Computed values

Compound; Symmetry; System; Theory; Remark; Result; lab value
ordered Y2Hf1.5Zr1.5O9; No. 8; -; DD-r2SCANH; -; theoretical minimum vertical band gap 5.331 eV; -
CaPdO3; No. 194; at p = 8 GPa; PET-MAD-S 1.6 (machine-learned potential); -; volume 11.7 Å3/atom; -
SrH4O2Br2; No. 12; -; SG4; -; directionally averaged hole effective mass (harmonic mean) 1.995 m_0; -
W2PtCo2Si4; No. 156; -; DFT-PBEsol; without LO-TO splitting; highest phonon wavenumber at q = 0 (without LO–TO splitting) 366 cm^-1; -
Ba2PdNiSb2; No. 187; -; MACE-MPA-0 (machine-learned potential); without LO-TO splitting; highest phonon wavenumber at q = 0 (without LO–TO splitting) 169 cm^-1; -
ordered Mg0.5Hg0.5S0.75Te0.25; No. 160; -; DFT-PBEsol; -; "ρ 5.286 g/cm^3; avg. NN distance r_NN 2.534 Å; lattice constant a 4.211 Å; lattice constant c 41.33 Å; mean distance d_avg of the 4 nearest atoms from the Hg site 2.562 Å"; -
rubidium tetrachloroaurate(III); No. 14; using the KAuCl4 cell parameters; DFT-PBEsol; doubtful; directionally averaged hole effective mass (harmonic mean) 2.543 m_0; -
C10H8BrN3O2; P21/m; +2% biaxial strain in the (001) plane, other dimensions held; EV93; -; theoretical band-gap energy 2.56 eV; -
C30H18; No. 14; at p = 6 GPa; MS1; doubtful; directionally averaged hole effective mass (harmonic mean) 0.758 m_0; -
HgGeSe; No. 31; -; DFT-PBEsol; -; "lattice constant a 3.743 Å; unit-cell parameter b 7.108 Å; lattice constant c 5.560 Å; ρ 7.907 g/cm^3; avg. NN distance r_NN 2.720 Å; shortest Ge–X distance (X in the first shell) 2.591 Å"; -
CrB-type vanadium monoboride; -; ε_[010] = -4.5%, uniaxial; DFT-r2SCAN; -; theoretical band-gap energy 0.00 eV; unstrained VB (Cmcm): band gap 0 eV (metallic, no gap)
tritin tetraoxide; No. 14; -; r2SCAN+rVV10; -; bulk modulus B 42 GPa; -
Mg2ZrAg; No. 139; -; DFT-PBEsol; -; formation energy per atom -0.05 eV per atom; -
InSeS; No. 14; -; PBEsol+D3; -; theoretical band-gap energy 1.26 eV; -
coloradoite (mercuric telluride); -; -; AM05; -; volume 35.0 Å3/atom; volume 34.01 Å³/atom (diffraction)
VS2; P42/mnm; +2.25% shear strain between [001] and [110]; PBEsol+DMFT; -; "largest lasting magnetic moment of any d shell in the paramagnetic regime 0.463 μ_B; maximum equal-time d-shell moment 1.855 μ_B; m*/m_band 1.412"; -
UCoGa5; P4/mmm; +1.5% biaxial strain in the (001) plane; TM; -; volume 16.7 Å3/atom; unstrained UCoGa5 (P4/mmm): volume 17.24 Å³/atom (diffraction)
Cs2CdSbH; No. 11; -; DFT-r2SCAN; -; formation energy per atom -0.44 eV per atom; -
TiVS4; P-3m1; -; r2SCAN+D3(BJ)-ATM; -; "electronic DOS in a window of about ±0.2 eV centered on the Fermi energy 0.223 states/eV per atom; spin polarisation in the vicinity of the Fermi level 69.53 %; maximum local spin moment 1.092 μ_B; orbital magnetic moment μ_L of the most magnetic species -0.013 μ_B"; -
CsCl-type plutonium telluride; -; -; DFT-r2SCAN; doubtful; "longitudinal wave speed c_L in a polycrystal 3.065 km s⁻¹; S-wave velocity of the polycrystalline material 1.698 km s⁻¹; Debye temperature from elastic constants 185.8 K"; -
Sr2CaLaNi8; R3m; at 8 GPa; DFT-PBEsol; -; electronic DOS in a window of about ±0.4 eV centered on the Fermi energy 0.679 states/eV per atom; -
ordered Zn2Sn0.5Ge0.5O4; No. 12; -; DFT-HSE06; -; "theoretical minimum vertical band gap 3.023 eV; median optical excitation energy 11.51 eV"; -
Au3AgSn3; Cm; +0.5% biaxial strain in the (100) plane; SevenNet-l3i5 (machine-learned potential); -; "elastic strain energy 0.132 meV atom⁻¹; mean in-plane stress σ_∥ (positive = tensile) 0.194 GPa"; -
C7H8S; No. 4; at p = 4 GPa; rVV10; -; volume 8.5 Å3/atom; -